Calculated properties

GGA-PBE gives β-FeB (-1% (001) biaxial strain) a longest B–neighbour distance in the first coordination sphere of 1.784 angstrom and an out-of-plane strain ε_⊥ for the (001) orientation of 0.818 %.
r²SCAN gives monoclinic TiVO4 in Pc ([001] axis strained uniaxially by +1.5%) a theoretical E_gap of 0.00 eV.
PBE+D3(BJ) predicts that HgZnSe2 in R3m has a bulk modulus B of 54 GPa.
GGA-PBEsol predicts that rhombohedral LaSb5O12 in R-3m (+2.4% (0001) biaxial strain) has an E_strain of 11.35 meV/atom and a ⟨σ_∥⟩ (tension positive) of 5.247 GPa.
GGA-PBE predicts that tetragonal Ca2ZrHfO6 in P4mm has a CBM effective mass of 0.67 m₀.
GGA-PBE predicts that cubic Ba2NiMoSe6 in Fm-3m has a density of states N(E) averaged over approximately E_F ± 0.2 eV of 0.828 states/eV per atom, a near-E_F spin polarization of 21.94 % and a largest atomic spin magnetic moment of 0.745 Bohr magnetons.
GGA-PBEsol gives tetragonal ordered Zr0.75Hf0.25O2 in P-4m2 (-1.5% (110) biaxial strain) an a of 3.559 angstrom, a length of lattice vector c of 10.17 angstrom, a mass density of 7.479 g cm⁻³, a mean nearest-neighbour distance of 2.071 angstrom, a shortest O–neighbor distance in the first coordination shell of 2.071 angstrom and a longest O–neighbour distance in the first coordination sphere of 2.072 angstrom.
revPBE+D3(BJ) predicts that monoclinic SiS2 in P21/c (+1.5% biaxial (100) strain at constant perpendicular cell length) (remark: without LO-TO splitting) has a highest-frequency Γ mode without LO–TO splitting of 594 cm⁻¹. In the lab, unstrained SiS2 (bulk chain structure of edge-sharing tetrahedra, Ibam) shows a highest zone-centre phonon of 630 cm⁻¹ (Raman).
rSCAN predicts that rhombohedral ordered ZnS0.6Se0.4 in R3m (under +4.5% shear between [0001] and [1-100]) has a theoretical smallest direct gap of 2.127 eV.
LDA gives monoclinic PtNiGeSi in P21 an average volume per atom of 13.6 Å^3/atom.
r²SCAN gives trigonal TiW3CN3 in P3m1 a density of states N(E) averaged over approximately E_F ± 0.2 eV of 0.399 states/eV per atom.
GGA-PBE gives tetragonal ordered Hf0.5Zr0.5O2 in P-4m2 (-1.5% (001) biaxial strain) an a of 3.551 angstrom, a length of lattice vector c of 5.291 angstrom, a mass density of 8.304 g cm⁻³, a mean nearest-neighbour distance of 2.057 angstrom, a shortest O–neighbor distance in the first coordination shell of 2.051 angstrom and a longest O–neighbour distance in the first coordination sphere of 2.062 angstrom.
RPBE gives cubic Nb4AlTe8 in F-43m (remark: doubtful) a density of states N(E) averaged over approximately E_F ± 0.4 eV of 0.559 states/eV per atom.
GGA-PBE gives monoclinic LiMn2N2F2 in Cm (+1% biaxial (001) strain at constant perpendicular cell length) (remark: not the ground state; doubtful: the gap is so narrow that the bands may be inverted) a CBM effective mass of 3.33 m₀.
PBEsol0 predicts that cubic Pb2HfTiO6 in Fm-3m (+1.5% (001) biaxial strain) (remark: doubtful: the step to a band edge, which was taken from another method's bands, may not hold here) has a theoretical E_gap of 4.53 eV.
revPBE predicts that tetragonal MgSnTe2 in P4/mmm has an E_form of -0.51 eV atom⁻¹.
GGA-PBE predicts that orthorhombic Ge3HfF10 in Pmmm has an average volume per atom of 12.5 Å^3/atom.
HSE06@PBE gives monoclinic Sn2Pb4Se3Te3 in Cm a theoretical E_gap of 0.41 eV.
r²SCAN predicts that tetragonal MgCr2O4 in I41/amd (+3% biaxial (001) strain at constant perpendicular cell length) has a hole eff. mass (directional harmonic avg.) of 2.324 m₀, a largest atomic spin magnetic moment of 2.863 Bohr magnetons, an E_strain of 23.13 meV/atom and a ⟨σ_∥⟩ (tension positive) of 11.61 GPa. In experiments on unstrained MgCr2O4 (I41/amd), the ordered moment is 2.08 μB (for Cr, neutron diffraction).
LDA gives cubic MnHg in Pm-3m (lattice parameters set to MnPd values) a magnetic moment per atom of 0.00 μ_B/atom.
MS2 gives rhombohedral ordered In0.5Sc0.5N in R3m a hole eff. mass (directional harmonic avg.) of 0.901 m₀.
r²SCAN+D3(BJ)-ATM gives ZnCl2 in R-3m (remark: without LO-TO splitting) a highest-frequency Γ mode without LO–TO splitting of 262 cm⁻¹.
GFN1-xTB (tight binding) gives CuPt-ordered AlGaAs2 in R3m a ΔE relative to the P-4m2 configuration of 4.962 meV/atom.
GGA-PBEsol predicts that SnGeO4 in P2/c (remark: without LO-TO splitting) has a highest-frequency Γ mode without LO–TO splitting of 756 cm⁻¹.